Calculated properties

[DD-PBE0] C18H10Cl2O2S2 (P-1): computed smallest direct gap = 2.940 eV; vs expt.: optical gap = 2.08 eV (295 K, optical spectroscopy)
[HSE06] sodium lutetium telluride NaLuTe2 (R-3m): computed band gap = 1.96 eV
[LDA] C6H4F4Cl2N2 (P-1) (remark: doubtful: it includes the strain energy of another functional's geometry): energy of formation = -0.59 eV/atom
[r2SCAN] Hf2FeIr3 (Cmmm), +1.5% uniaxial strain along [001]: density of states within about 0.2 eV of the Fermi level = 0.542 states/eV per atom, spin polarisation near the Fermi level = -28.70 %, largest spin moment on one atom = 2.620 μB
[PBEsol+DMFT] TaMnNi5Rh intermetallic (Pmmm), uniaxial strain ∥ [010]: -1.6%: largest lasting moment of a d shell in the paramagnet = 3.638 μB, largest instantaneous moment of a d shell = 3.782 μB
[RPA@r2SCAN] NbNiSi (Imma): energy of formation = -0.62 eV/atom
[r2SCAN] copper hafnium phosphide Cu2HfP2 (P-3m1): lowest optical phonon at the zone centre (negative if imaginary) = 110.0 cm⁻¹
[r2SCAN] Li4In2Al2Se3S5 (P1), +0.5% biaxial strain in the (100) plane (remark: doubtful): hole mass (harmonic mean over directions) = 0.700 m_e